CHGNet 0.3.0 (machine-learned potential) gives the titanium vanadium oxide Ti3VO8 (Immm, No. 71) (uniaxial strain ε = -0.5% along [010]) a mean atomic volume of 10.6 Å³/atom.
r²SCAN predicts that ordered Ta0.5Nb0.5Ga3 (P4/mmm, No. 123) has a mean atomic volume of 15.6 Å³/atom.
r²SCAN gives ordered Sn0.5Ge0.5Te (P4/mmm, No. 123) a mean atomic volume of 29.5 Å³/atom.
As measured, HgF (I4/mmm) has a volume of 18.25 Å³/atom (diffraction). r²SCAN+D3(BJ) gives the mercury fluoride HgF (F-43m, No. 216) a mean atomic volume of 21.4 Å³/atom.